According to r²SCAN, Fe₂Co₃Ga (space group No. 164) has a current spin polarisation (positive for majority spin) of 100 %, a minimum directional plasma frequency of 4.85 eV, a max. eigenvalue of the ω_p tensor of 5.62 eV, a resistivity × mean free path (ρλ) of 15.0 10⁻¹⁶ Ω m², a ρλ along the best axis of 13.8 10⁻¹⁶ Ω m² and a product of bulk resistivity and mean free path along the least favourable axis of 17.9 10⁻¹⁶ Ω m².

At the DD-r2SCANH with spin-orbit coupling level, wurtzite-stannite Cu₂CdSiSe₄ shows a theoretical energy band gap of 1.59 eV.

At the r²SCAN level, the (11-20) surface of Ta6Fe7 (space group R-3m) (slab: large) shows a r2SCAN-calculated adsorption energy E_ads for COOH of -2.80 eV, a r2SCAN-calculated adsorption energy E_ads for HCOO of -3.84 eV and a COOH adsorption energy minus HCOO adsorption energy with the r2SCAN meta-GGA functional of 1.037 eV.

At the r2SCAN (on a learned potential's structures, which DFT didn't relax again where its forces were small, with any size correction from that potential's own relaxations) level, Sr2Ti3O8 (space group C2/m) shows a hydrogen interstitial migration energy for three-dimensional diffusion of 0.782 eV.

At the r2SCAN+rVV10 level, CuGeAsSe (space group Pca21) shows a ΔE_f of -0.17 eV per atom.

According to r2SCAN, from the Fermi surface, Fe₂Co₃Al (space group No. 164) has a ⟨ω_p⟩ of 5.54 eV.

According to r²SCAN, the (101) SrMgPt surface (space group No. 62) has an E_vac − E_F of 2.60 eV.

According to HSE06, SrWN₃ (space group No. 12) has a theoretical E_g (direct) of 2.30 eV and a theoretical band gap including spin-orbit coupling of 2.18 eV.

At the PBEsol level, W₁₅Mo₁₆Fe (space group No. 216) shows a ΔE_f of 0.02 eV per atom.

According to r²SCAN, the (110) CdIn₂SeS₃ surface (space group No. 44) has a surface energy σ of 0.47 J/m^2.

At the r2SCAN+rVV10 level, BaSrZnWO₆ (space group No. 216) shows a crystallographic density D_x of 7.37 g/cm^3, an E_compound − E_competing phases of 13 meV/atom and a cohesion energy of 5.89 eV per atom.

According to r2SCAN+rVV10, BaGaN (space group C2/m) has a ΔE_f of -0.67 eV per atom.

According to r2SCAN+rVV10, K2WO4 (space group C2/m) has an incompressibility of 36 GPa.

At the r²SCAN level, the (111) Ta₄GaB surface (space group No. 124) shows a surface energy σ of 3.09 J/m^2.

In the lab, Cs2AgNbS4 (Fddd) shows a volume of 32.21 Å³/atom (diffraction). According to r2SCAN+rVV10, Cs₂AgNbS₄ (space group No. 70) has a V/N of 31.7 Å³ per atom.

At the DD-r2SCANH with spin-orbit coupling level, defect chalcopyrite CdGa2Se4 (space group I-4) shows a bandgap difference (lowest direct − fundamental, DD-r2SCANH) of 0.00 eV.

At the r2SCAN+D4 level, Zr₃TaSe₈ (space group No. 164) shows a magnetization M of 0.00 μB per atom.

At the r²SCAN level, Al₃BC (space group No. 185) shows a lowest E_f (antisite pair) of 5.36 eV.

According to r²SCAN, FeCoGe₄ (space group No. 129) has a crystallographic density D_x of 7.09 g/cm^3 and a cohesion energy of 3.85 eV per atom.

According to r2SCAN+rVV10, the (001) AgHg₂BSe₄ surface (space group No. 121) (remark: may be polar) has a surface energy σ of 1.22 J/m^2.

According to r2SCAN+D4, AlGeSe₃ (space group No. 148) has a shear modulus of 21 GPa and an elastic modulus (E) of 53 GPa.

When Ti2O3 (R-3c) is measured, the work function is 3.9 eV (single crystal, (10-12) face, UHV cleaved). According to r²SCAN, the (11-20) surface of corundum-type Ti2O3 (space group R-3c) has an E_vac − E_F of 3.74 eV.

According to r2SCAN+rVV10, the (101̄2) Pr₂LuBi₃ surface (space group No. 164) has an E_vac − E_F of 3.98 eV.

At the DD-r2SCANH with spin-orbit coupling level, K₂BaSnTe₄ (space group No. 121) shows a bandgap difference (lowest direct − fundamental, DD-r2SCANH) of 0.03 eV.